## RuCoNiAl (F-43m)
DFT (PBE) results
unit-cell edge length a: 5.819 Å
density: 8.283 g cm⁻³
average nearest-neighbor distance ⟨d_NN⟩: 2.520 Å

## orthorhombic perovskite MgGeO3, [001] axis strained uniaxially by -3%
mBJ results
hole effective mass m_h* harmonically averaged over directions: 1.661 m0

## ordered Ga0.5Al0.5N (#156), -1% isotropic strain within the (0001) plane
DFT (PBE) results
unit-cell edge length a: 3.141 Å
c: 15.49 Å
density: 4.694 g cm⁻³
average nearest-neighbor distance ⟨d_NN⟩: 1.916 Å
minimum first-shell coordination distance d_min of Ga: 1.936 Å
maximum first-shell bond length around gallium: 1.982 Å

## Mo2W (#69), uniaxially strained by +2% along [001], zero transverse strain
DFT (PBEsol) results
remark: doubtful
energy relative to the unstrained structure: 8.151 meV/atom

## Sn4Ge2Se3Te3 (#156), shear strain of +6.75% between the [0001] and [11-20] directions
PET-OMat-S (machine-learned potential) results
energy relative to the unstrained structure: 9.267 meV/atom
shear stress τ: 1.557 GPa

## MoSnSTe3 (#156), lattice parameters set to TiMoSTe3 values
DFT (PBE) results
density of states within about 0.2 eV of the Fermi energy: 0.434 states/eV per atom

## Nb2CGa MAX phase (P63/mmc)
AM05 results
calculated E_g: 0.00 eV

## NiFeB2 (#26)
DFT (PBEsol) results
maximum first-shell bond length around nickel: 2.150 Å

## BeSeO4 (#82)
r2SCAN meta-GGA results
lowest Γ-point phonon frequency excluding acoustic modes (imaginary reported as negative): 178.2 cm^-1

## CdCaBr4 (#10)
PBE+D4 results
hole effective mass m_h* harmonically averaged over directions: 1.012 m0
shear modulus (VRH average): 8.75 GPa
VRH-averaged elastic modulus E: 22.48 GPa
ν_H: 0.285

## WSTe (#187), under 1.5 GPa pressure
DFT-LDA results
remark: doubtful: the gap is so narrow that the bands may be crossed or inverted
calculated E_g: 0.05 eV

## HfSSe (#12)
PBE+D3(BJ) results
calculated E_g: 0.41 eV

## ordered Si0.375Ge0.625 (#25), (100) plane strained biaxially by +1.5%, remaining dimensions unchanged
GFN1-xTB (tight binding) results
remark: without LO-TO splitting
highest-frequency Γ mode without LO–TO splitting: 371 cm^-1

## PdPt (#166), lattice parameters set to FePd values
DFT (PBE) results
average nearest-neighbor distance ⟨d_NN⟩: 2.684 Å
average nearest-neighbor distance at the 12-coordinate Pt site: 2.700 Å

## Cs2Te (Fm-3m)
DFT (PBE) results
remark: without LO-TO splitting
highest-frequency Γ mode without LO–TO splitting: 67 cm^-1

## ordered Sn0.375Si0.125Ge0.5 (#8), +0.5% isotropic strain within the (001) plane
PBE0 results
remark: doubtful: the k-mesh, or the interpolation on it, may be too coarse
calculated minimum direct band gap: 0.474 eV

## ordered Sn0.5Ge0.25Si0.25 (#160), +3.6% isotropic strain within the (0001) plane
DFT (PBE) results
unit-cell edge length a: 4.502 Å
c: 20.91 Å
density: 4.590 g cm⁻³
average nearest-neighbor distance ⟨d_NN⟩: 2.671 Å
minimum first-shell coordination distance d_min of Sn: 2.642 Å
maximum first-shell bond length around tin: 2.732 Å

## Zr3N4 (#220)
r2SCAN meta-GGA results
average volume per atom: 15.9 Å³/atom

## Ni2BaPAs (#99), antiferromagnetic order between adjacent (110) planes
DFT (PBE) results
remark: doubtful
density of states within about 0.4 eV of the Fermi energy: 0.709 states/eV per atom

## Sb2Te3 (#166), -1% isotropic strain within the (0001) plane
optB88-vdW results
average volume per atom: 34.1 Å³/atom
lab value: unstrained Sb2Te3 (R-3m): volume 31.97 Å³/atom (302 K, diffraction)

## VHf2C3 (#10)
DFT (PBEsol) results
density of states within about 0.4 eV of the Fermi energy: 0.341 states/eV per atom

## cubic BaF2
HSE06@PBE results
calculated minimum direct band gap: 8.732 eV
lab value: smallest direct gap 11.0 eV (far-UV reflectance)

## rock-salt HfC (#225)
DFT (PBEsol) results
density of states within about 0.2 eV of the Fermi energy: 0.144 states/eV per atom
shear modulus (VRH average): 194.8 GPa
VRH-averaged elastic modulus E: 466.1 GPa
elastic constant C11: 556.3 GPa
elastic constant C12: 105.0 GPa
elastic constant C44: 176.7 GPa
lab value: shear modulus 193 GPa (polycrystal, 298 K, C/Hf 0.967, adjusted to zero porosity), Young's modulus 428 GPa (nanoindentation), C11 500 GPa, C12 114 GPa (B1 NaCl, 298 K), C44 180 GPa (B1 NaCl, 298 K)

## B2 RhFe, -1.5% isotropic strain within the (001) plane
DFT (PBEsol) results
lowest Γ-point phonon frequency excluding acoustic modes (imaginary reported as negative): 202.1 cm^-1

## PaOBr3 (C2/m)
r2SCAN+D3(BJ) results
unit-cell edge length a: 16.99 Å
b: 3.998 Å
c: 9.780 Å
density: 5.550 g cm⁻³
average nearest-neighbor distance ⟨d_NN⟩: 2.526 Å
β (conventional cell): 118.7 degrees

## alpha-quartz SiO2 (P3221), +2.4% biaxial strain in the (0001) plane
GW (G0W0 from PBE) results
calculated minimum direct band gap: 9.116 eV
lab value: unstrained SiO2 (P42/mnm): optical gap 8.75 eV (single crystal, 290 K, optical absorption threshold)

## ordered Zr0.5Ti0.5S2 (#11)
DFT (PBEsol) results
enthalpy of formation: -1.43 eV/atom

## ordered MgSe0.4Te0.6 (#119)
PET-OMAD-S (machine-learned potential) results
enthalpy of formation: -0.97 eV/atom

## NiFeRu2 (#12)
PW91 results
remark: doubtful: it includes the strain energy of another functional's geometry
enthalpy of formation: 0.16 eV/atom

## W3Nb (#65), -1.5% isotropic strain within the (001) plane
DFT (PBEsol) results
maximum first-shell bond length around niobium: 2.807 Å
strain perpendicular to the (001) plane: 1.345 %

## MgCd5S3Se3 (P3m1), -1% biaxial strain in the (0001) plane
DFT (PBE) results
energy relative to the unstrained structure: 1.672 meV/atom
mean biaxial stress (tension positive): -0.847 GPa

## MoSe2, two-dimensional crystal, in-plane ε_xx = ε_yy = +1%
GFN1-xTB (tight binding) results
lowest Γ-point phonon frequency excluding acoustic modes (imaginary reported as negative): 138.2 cm^-1